Computed values

crystal & symmetry & functional & remark & result & experimental value \\
\hline
wurtzite AlAs & P63mc & MACE-MPA-0 (machine-learned potential) & - & stiffness matrix element C44 29.13 GPa; ν$_H$ 0.323; theoretical Vickers hardness (H$_v$, empirical model) 5.206 GPa; longitudinal wave velocity of the polycrystalline aggregate 6.047 km/s; S-wave velocity of the polycrystalline material 3.095 km/s; Debye temperature from elastic wave velocities 360.3 K & AlAs (F-43m): longitudinal speed of sound 5.7 km/s (approximate, derived from GaAs/AlAs superlattice line frequencies with elastic model, along growth axis, Raman folded acoustic phonons); AlAs (cubic, F-43m): Debye temperature 417 K (300 K); AlAs (zincblende, F-43m): Poisson's ratio 0.3, hardness 505 kgf/mm² \\
Ti$_2$CoCu & P4mm, no. 99 & PET-OMat-S (machine-learned potential) & - & stiffness matrix element C44 82.56 GPa; ν$_H$ 0.311; longitudinal wave velocity of the polycrystalline aggregate 5.737 km/s; S-wave velocity of the polycrystalline material 3.005 km/s; Debye temperature from elastic wave velocities 417.4 K & - \\
Hf2SnSiO8 & I-4m2 & DFT-PBE & - & stiffness matrix element C44 58.88 GPa & - \\
TiN & - & DFT-PBEsol & - & stiffness matrix element C44 171.7 GPa; ν$_H$ 0.227; longitudinal wave velocity of the polycrystalline aggregate 10.16 km/s; S-wave velocity of the polycrystalline material 6.040 km/s; Debye temperature from elastic wave velocities 947.1 K & C44 163 GPa (cubic), Poisson's ratio 0.25, longitudinal speed of sound 9.4 km/s (Brillouin scattering), transverse speed of sound 5.72 km/s (Brillouin scattering), Debye temperature 636 K (B1, calorimetric, computed per mole of metal atoms only, low-temperature specific heat) \\
L12 PtCu$_3$ & - & DFT-PBEsol & - & stiffness matrix element C44 97.84 GPa; ν$_H$ 0.355; longitudinal wave velocity of the polycrystalline aggregate 4.687 km/s; S-wave velocity of the polycrystalline material 2.222 km/s; Debye temperature from elastic wave velocities 322.2 K & - \\
ordered LiCl$_{0.8}$Br$_{0.2}$ & I4/mmm, no. 139 & PET-OMat-S (machine-learned potential) & - & stiffness matrix element C44 23.78 GPa & - \\
Fe6CoPt & P4/mmm & PET-OMat-S (machine-learned potential) & - & stiffness matrix element C44 108.4 GPa; ν$_H$ 0.312; longitudinal wave velocity of the polycrystalline aggregate 5.134 km/s; S-wave velocity of the polycrystalline material 2.686 km/s; Debye temperature from elastic wave velocities 387.1 K & - \\
AgFeC2O6 & R-3 & PET-OMat-S (machine-learned potential) & not the ground state & stiffness matrix element C44 17.42 GPa & - \\
Ta$_2$CoCuSn$_2$ & P3m1, no. 156 & PET-OMat-S (machine-learned potential) & - & stiffness matrix element C44 66.81 GPa; ν$_H$ 0.327; longitudinal wave velocity of the polycrystalline aggregate 4.127 km/s; S-wave velocity of the polycrystalline material 2.091 km/s; Debye temperature from elastic wave velocities 270.9 K & - \\
RuBi$_2$FeO$_6$ & R3, no. 146 & PET-OMat-S (machine-learned potential) & - & stiffness matrix element C44 36.96 GPa; ν$_H$ 0.355; longitudinal wave velocity of the polycrystalline aggregate 4.198 km/s; S-wave velocity of the polycrystalline material 1.989 km/s; Debye temperature from elastic wave velocities 281.7 K & - \\
ordered MgSn$_{0.5}$Ge$_{0.5}$O$_3$ & R3, no. 146 & SevenNet-0 (machine-learned potential) & - & stiffness matrix element C44 60.03 GPa; ν$_H$ 0.293; longitudinal wave velocity of the polycrystalline aggregate 6.913 km/s; S-wave velocity of the polycrystalline material 3.741 km/s; Debye temperature from elastic wave velocities 560.6 K & - \\
BaLi$_2$S$_2$ & P$\bar{3}$m1, no. 164 & PET-OMAD-S+D3(BJ) (machine-learned potential) & - & stiffness matrix element C44 34.96 GPa; ν$_H$ 0.242; longitudinal wave velocity of the polycrystalline aggregate 4.841 km/s; S-wave velocity of the polycrystalline material 2.826 km/s; Debye temperature from elastic wave velocities 338.1 K & - \\
AgCu3O2 & R-3m & vdW-DF-cx & - & stiffness matrix element C44 -0.62 GPa & - \\
In$_2$CO & P$\bar{6}$m2, no. 187 & MACE-MPA-0 (machine-learned potential) & - & stiffness matrix element C44 47.39 GPa; ν$_H$ 0.354; longitudinal wave velocity of the polycrystalline aggregate 4.497 km/s; S-wave velocity of the polycrystalline material 2.135 km/s; Debye temperature from elastic wave velocities 285.7 K & - \\
Cd$_6$S$_4$TeSe & R3, no. 146 & MACE-MPA-0 (machine-learned potential) & - & stiffness matrix element C44 12.15 GPa & - \\
AlAg & P4/mmm, no. 123 & EAM (force field) & - & stiffness matrix element C44 38.94 GPa; ν$_H$ 0.357; longitudinal wave velocity of the polycrystalline aggregate 4.443 km/s; S-wave velocity of the polycrystalline material 2.093 km/s; Debye temperature from elastic wave velocities 274.0 K & - \\
ordered Ga$_{0.5}$Al$_{0.5}$Sb & R3m, no. 160 & PET-OMat-S (machine-learned potential) & - & stiffness matrix element C44 26.05 GPa; ν$_H$ 0.246; theoretical Vickers hardness (H$_v$, empirical model) 4.440 GPa; longitudinal wave velocity of the polycrystalline aggregate 4.314 km/s; S-wave velocity of the polycrystalline material 2.505 km/s; Debye temperature from elastic wave velocities 265.9 K & Ga0.5Al0.5Sb (alloy, F-43m): Knoop hardness 335 kgf/mm² (polycrystal) \\
ordered Hg$_{0.5}$Zn$_{0.5}$Se$_{0.5}$Te$_{0.5}$ & R3m, no. 160 & DFT (LDA) & doubtful & stiffness matrix element C44 16.85 GPa; ν$_H$ 0.358; longitudinal wave velocity of the polycrystalline aggregate 3.262 km/s; S-wave velocity of the polycrystalline material 1.535 km/s; Debye temperature from elastic wave velocities 170.1 K & - \\
CrCoO$_3$ & R3c, no. 161 & PET-OMat-S (machine-learned potential) & not the ground state & stiffness matrix element C44 140.8 GPa; ν$_H$ 0.251; longitudinal wave velocity of the polycrystalline aggregate 7.899 km/s; S-wave velocity of the polycrystalline material 4.556 km/s; Debye temperature from elastic wave velocities 712.9 K & - \\
ScGaO$_3$ & P6$_3$cm, no. 185 & SevenNet-l3i5 (machine-learned potential) & - & stiffness matrix element C44 104.0 GPa; ν$_H$ 0.308; longitudinal wave velocity of the polycrystalline aggregate 7.616 km/s; S-wave velocity of the polycrystalline material 4.009 km/s; Debye temperature from elastic wave velocities 596.0 K & - \\
Hg4SSe2Te & P3m1 & DFT-PBEsol & - & stiffness matrix element C44 11.44 GPa; ν$_H$ 0.376; longitudinal wave velocity of the polycrystalline aggregate 2.910 km/s; S-wave velocity of the polycrystalline material 1.299 km/s; Debye temperature from elastic wave velocities 141.6 K & - \\
Mn$_5$Co$_4$Pd & P4/m, no. 83 & MACE-MPA-0 (machine-learned potential) & - & stiffness matrix element C44 121.9 GPa; ν$_H$ 0.284; longitudinal wave velocity of the polycrystalline aggregate 5.893 km/s; S-wave velocity of the polycrystalline material 3.238 km/s; Debye temperature from elastic wave velocities 461.8 K & - \\
Ag & - & DFT-PBEsol & - & stiffness matrix element C44 53.23 GPa; ν$_H$ 0.367; longitudinal wave velocity of the polycrystalline aggregate 3.930 km/s; S-wave velocity of the polycrystalline material 1.802 km/s; Debye temperature from elastic wave velocities 236.7 K & C44 46.1 GPa (A1, single crystal, 298 K, adiabatic), Poisson's ratio 0.367 (isotropic), longitudinal speed of sound 3.686 km/s (298 K), transverse speed of sound 1600 m/s, Debye temperature 215 K (fcc) \\
Fe$_3$PtCo$_2$ & P4/mmm, no. 123 & PET-OMat-S (machine-learned potential) & - & stiffness matrix element C44 106.2 GPa; ν$_H$ 0.325; longitudinal wave velocity of the polycrystalline aggregate 5.170 km/s; S-wave velocity of the polycrystalline material 2.635 km/s; Debye temperature from elastic wave velocities 380.6 K & - \\